Simulation summary

[HSE06] AgHg2AlTe4 [No. 121], at 6 GPa (remark: without LO-TO splitting): highest phonon wavenumber at q = 0 (without LO–TO splitting) = 347 cm^-1
[r2SCAN] Ba3InN3 [No. 176] (remark: without LO-TO splitting): highest phonon wavenumber at q = 0 (without LO–TO splitting) = 519 cm^-1
[HSE06] VWIrCu [No. 47] (remark: without LO-TO splitting): highest phonon wavenumber at q = 0 (without LO–TO splitting) = 286 cm^-1
[GFN1-xTB (tight binding)] PtPb3SeTe3 [No. 160] (remark: doubtful: it relaxed to a cell whose proportions differ from the given one's by over 8%; without LO-TO splitting): highest phonon wavenumber at q = 0 (without LO–TO splitting) = 171 cm^-1
[rVV10] AuCl [No. 67] (remark: without LO-TO splitting): highest phonon wavenumber at q = 0 (without LO–TO splitting) = 297 cm^-1
[PET-OMat-S (machine-learned potential)] Nb4SiCN2 [No. 25] (remark: without LO-TO splitting): highest phonon wavenumber at q = 0 (without LO–TO splitting) = 558 cm^-1
[rVV10] NbTiSSe3 [No. 156] (remark: without LO-TO splitting): highest phonon wavenumber at q = 0 (without LO–TO splitting) = 337 cm^-1
[rVV10] PbBr3 [C2/m] (remark: without LO-TO splitting): highest phonon wavenumber at q = 0 (without LO–TO splitting) = 207 cm^-1
[r2SCAN] PbBi2TiO6 [No. 146] (remark: without LO-TO splitting): highest phonon wavenumber at q = 0 (without LO–TO splitting) = 619 cm^-1
[r2SCAN] MgHg2S3 [P3m1] (remark: without LO-TO splitting): highest phonon wavenumber at q = 0 (without LO–TO splitting) = 362 cm^-1
[PBEsol] Zn5SnSi [No. 123] (remark: without LO-TO splitting): highest phonon wavenumber at q = 0 (without LO–TO splitting) = 257 cm^-1
[PBEsol] Pt4Au [I4/m] (remark: without LO-TO splitting): highest phonon wavenumber at q = 0 (without LO–TO splitting) = 170 cm^-1
[HSE06] SnCdS2 [No. 156], on the lattice of SnHgS2 (remark: doubtful: it relaxed to a cell whose proportions differ from the given one's by over 8%; without LO-TO splitting): highest phonon wavenumber at q = 0 (without LO–TO splitting) = 350 cm^-1
[PBEsol] In4NP2Bi [No. 25] (remark: doubtful: differences from other cells or methods may come from unequal k-meshes, smearings or other settings; without LO-TO splitting): highest phonon wavenumber at q = 0 (without LO–TO splitting) = 410 cm^-1
[PBEsol] zinc-blende InP [No. 216], +2% biaxial strain in the (110) plane (remark: without LO-TO splitting): highest phonon wavenumber at q = 0 (without LO–TO splitting) = 288 cm^-1; vs measured: unstrained InP (zinc blende, F-43m): highest zone-centre phonon = 305 cm⁻¹ (single crystal, 300 K, Raman scattering)
[r2SCAN] Hg4SSeTe2 [No. 166], at 1.5 GPa (remark: without LO-TO splitting): highest phonon wavenumber at q = 0 (without LO–TO splitting) = 174 cm^-1
[r2SCAN+D3(BJ)-ATM] pyrite-type PtN2, +2.4% biaxial strain in the (001) plane (remark: without LO-TO splitting): highest phonon wavenumber at q = 0 (without LO–TO splitting) = 874 cm^-1; vs measured: unstrained PtN2 (Pa-3): highest zone-centre phonon = 892 cm⁻¹ (Raman)
[rev-vdW-DF2] LiAg3 [No. 221] (remark: without LO-TO splitting): highest phonon wavenumber at q = 0 (without LO–TO splitting) = 296 cm^-1
[SevenNet-l3i5 (machine-learned potential)] MnCo4Cd2In [No. 47], on the lattice of MnCo4Al2In (remark: without LO-TO splitting): highest phonon wavenumber at q = 0 (without LO–TO splitting) = 300 cm^-1
[rVV10] Zr2SSe2Te [P3m1] (remark: without LO-TO splitting): highest phonon wavenumber at q = 0 (without LO–TO splitting) = 287 cm^-1
[PET-OMAD-S (machine-learned potential)] Cu2HgSnSe3Te [No. 8] (remark: without LO-TO splitting): highest phonon wavenumber at q = 0 (without LO–TO splitting) = 214 cm^-1
[r2SCAN] Ca2ScO3Cl [No. 129] (remark: without LO-TO splitting): highest phonon wavenumber at q = 0 (without LO–TO splitting) = 704 cm^-1
[PBEsol] TaNbAu [No. 129] (remark: without LO-TO splitting): highest phonon wavenumber at q = 0 (without LO–TO splitting) = 248 cm^-1
[r2SCAN] TiPt2Ni [No. 123], on the lattice of ZrPt2Ni (remark: without LO-TO splitting): highest phonon wavenumber at q = 0 (without LO–TO splitting) = 163 cm^-1